{"compound": "HfTiSiGeO₈", "space_group": "I-4m2", "method": "mBJ", "hole conductivity effective mass (directional harmonic mean) [m₀]": 3.073}
{"compound": "BiSbSTe₂", "system": "sheet, biaxial strain ε∥ = +0.5%", "method": "TPSS", "remark": "doubtful: the k-points may have missed a band edge, or a crossing of bands", "ionization potential (IP) [eV]": 5.32}
{"compound": "GeSi₂O₆", "space_group": "C2", "method": "r²SCAN", "calculated band gap Eg [eV]": 5.52}
{"compound": "ordered Hf₀.₅Ti₀.₅Si₂", "space_group": "Amm2", "system": "(010) in-plane biaxial strain of -0.5%", "method": "GGA-PBE", "mean density of states in a window of roughly ±0.2 eV centred on EF [states/eV per atom]": 0.239, "elastic strain energy [meV/atom]": 0.671, "mean in-plane stress σ∥ (positive = tensile) [GPa]": -1.232}
{"compound": "InGa₃PAs₃", "space_group": "Pm", "system": "under uniaxial strain of -2.25% in the [010] direction", "method": "GGA-PBEsol", "elastic strain energy [meV/atom]": 4.079, "tension-positive uniaxial stress [GPa]": -2.449}
{"compound": "ZrO2", "space_group": "Pca21", "system": "-1% biaxial strain in the (001) plane", "method": "GGA-PBEsol", "remark": "without LO-TO splitting", "ω_max(Γ) [cm-1]": 725, "experimental value": "unstrained ZrO2 (monoclinic, P21/c): highest zone-centre phonon = 753 cm⁻¹ (powder, Raman spectroscopy)"}
{"compound": "palladium diphosphide", "space_group": "C2/c", "system": "(001) in-plane biaxial strain of +1%", "method": "LDA", "calculated band gap Eg [eV]": 0.29, "experimental value": "unstrained PdP2 (C2/c): band gap = 0.65 eV"}
{"compound": "CaCN2", "space_group": "R-3m", "system": "+0.5% biaxial strain in the (0001) plane", "method": "SevenNet-0 (machine-learned potential)", "elastic strain energy [meV/atom]": 0.250, "mean in-plane stress σ∥ (positive = tensile) [GPa]": 0.539}
{"compound": "Sc₂AlN₃", "space_group": "C2/m", "system": "C2/m ordering, 44% unlike pairs", "method": "GGA-PBEsol", "a [Å]": 10.14, "cell length b [Å]": 3.073, "unit cell dimension c [Å]": 8.723, "ρ [g/cm^3]": 4.292, "mean distance to the closest neighbouring atom [Å]": 2.132, "conventional-cell β [degrees]": 115.2}
{"compound": "ordered In₀.₇₅Al₀.₂₅P", "space_group": "Pmmm", "method": "GGA-PBEsol", "a [Å]": 3.679, "cell length b [Å]": 3.836, "unit cell dimension c [Å]": 11.26, "ρ [g/cm^3]": 5.177, "mean distance to the closest neighbouring atom [Å]": 2.681}
{"compound": "ZnWO4", "space_group": "P2/c", "system": "+2% uniaxial strain along [010], other dimensions held", "method": "GGA-PBE", "calculated min. direct gap [eV]": 2.849}
{"compound": "ZrSiC₂", "space_group": "P3m1", "method": "GGA-PBEsol", "enthalpy of formation [eV/atom]": -0.04}
{"compound": "Ga₄AlPAs₄", "space_group": "I-4m2", "method": "PBE+D3(BJ)", "hole conductivity effective mass (directional harmonic mean) [m₀]": 0.142}
{"compound": "ZrTi₂Nb₂N₅", "space_group": "R3m", "method": "PET-OMat-S (machine-learned potential)", "isotropic shear modulus μ (Hill approximation) [GPa]": 123.9, "Hill Young's modulus EH [GPa]": 321.9, "stiffness matrix element C11 [GPa]": 417.0, "stiffness matrix element C12 [GPa]": 163.9, "stiffness matrix element C13 [GPa]": 214.2, "stiffness matrix element C33 [GPa]": 386.4}
{"compound": "WMoSi4", "space_group": "Cmmm", "system": "-1.5% biaxial strain in the (100) plane", "method": "LDA", "distance from tungsten to the furthest atom in its first coordination sphere [Å]": 2.591, "relative change in the (100) interplanar spacing [%]": 0.526}
{"compound": "PbSi₃C₂Ge₂", "space_group": "Cmm2", "system": "-3% uniaxial deformation along [001], cell otherwise fixed", "method": "GFN1-xTB (tight binding)", "mean density of states in a window of roughly ±0.2 eV centred on EF [states/eV per atom]": 0.262, "elastic strain energy [meV/atom]": 8.128, "tension-positive uniaxial stress [GPa]": -5.045}
{"compound": "RuPt₂", "space_group": "Immm", "method": "r²SCAN", "mean density of states in a window of roughly ±0.2 eV centred on EF [states/eV per atom]": 1.532, "average electron speed at the Fermi level [10⁵ m/s]": 3.462}
{"compound": "ordered VS₁.₅Se₀.₅", "space_group": "P-3m1", "method": "PET-OMat-S (machine-learned potential)", "remark": "doubtful: it includes the strain energy of another functional's geometry", "enthalpy of formation [eV/atom]": -0.81}
{"compound": "CuAu-type LiBi", "system": "at a pressure of 1 GPa", "method": "r²SCAN", "volume per atom [A^3/atom]": 23.3}
{"compound": "cobalt chloride", "space_group": "P-3m1", "method": "HSEsol", "calculated band gap Eg [eV]": 4.02, "experimental value": "CoCl2 (R-3m): optical gap = 3.35 eV (single crystal, charge-transfer absorption edge)"}
{"compound": "Ba₂ZrTiO₆", "space_group": "P4/mmm", "system": "under uniaxial strain of -1.6% in the [001] direction", "method": "PET-OMAD-S (machine-learned potential)", "volume per atom [A^3/atom]": 13.5}
{"compound": "YBiGaN3", "space_group": "P3m1", "method": "LDA", "ρ [g/cm^3]": 8.667, "mean distance to the closest neighbouring atom [Å]": 2.296, "a [Å]": 3.342, "unit cell dimension c [Å]": 8.113, "mean Bi-site bond distance (CN = 6) [Å]": 2.519}
{"compound": "K2TaBiO6", "space_group": "P4/mmm", "system": "on the lattice of K2TaNbO6", "method": "LDA", "mean density of states in a window of roughly ±0.2 eV centred on EF [states/eV per atom]": 0.095}
{"compound": "B1 rubidium chloride", "system": "at a pressure of 1.5 GPa", "method": "PET-OMat-S (machine-learned potential)", "volume per atom [A^3/atom]": 34.5, "experimental value": "RbCl (Fm-3m) at ambient pressure: volume = 35.60 Å³/atom (diffraction)"}
{"compound": "V₄CN₃", "space_group": "Pm-3m", "system": "at a pressure of 7.5 GPa", "method": "GGA-PBE", "mean density of states in a window of roughly ±0.2 eV centred on EF [states/eV per atom]": 0.698}
{"compound": "B2 cesium bromide", "system": "in the CsAu lattice", "method": "r²SCAN", "mean distance to the closest neighbouring atom [Å]": 3.707, "mean Br-site bond distance (CN = 8) [Å]": 3.707}
{"compound": "lanthanum tantalate", "space_group": "P2/c", "system": "strained +2.25% in shear between [001] and [010]", "method": "GGA-PBE", "hole conductivity effective mass (directional harmonic mean) [m₀]": 1.918, "elastic strain energy [meV/atom]": 1.407, "shearing stress [GPa]": 1.426}
{"compound": "Pb5S2Se2Te", "space_group": "I4mm", "system": "I4mm order with 40% unlike pairs", "method": "PET-OMAD-S (machine-learned potential)", "volume per atom [A^3/atom]": 28.7}
{"compound": "CdHgCl₂Br₂", "space_group": "P2₁/m", "system": "P21/m ordering, 67% unlike pairs", "method": "r²SCAN", "remark": "doubtful: it includes the strain energy of another functional's geometry", "relative energy taking the P21/m atomic ordering with 0% unlike-species pairs as zero [meV/atom]": 0.414}
{"compound": "WCrSb₂", "space_group": "P-6m2", "method": "MACE-MPA-0 (machine-learned potential)", "remark": "not the ground state; doubtful: it relaxed to a cell whose proportions differ from the given one's by over 8%", "compression modulus [GPa]": 76}
{"compound": "Zn2SbAsO7", "space_group": "C2/m", "method": "GGA-PBEsol", "ρ [g/cm^3]": 5.207, "mean distance to the closest neighbouring atom [Å]": 1.836, "a [Å]": 10.80, "cell length b [Å]": 8.796, "unit cell dimension c [Å]": 6.497, "conventional-cell β [degrees]": 114.8}
{"compound": "ordered GaSb₀.₂₅As₀.₇₅", "space_group": "P-43m", "method": "PBEsol+D3(BJ)", "volume per atom [A^3/atom]": 23.4}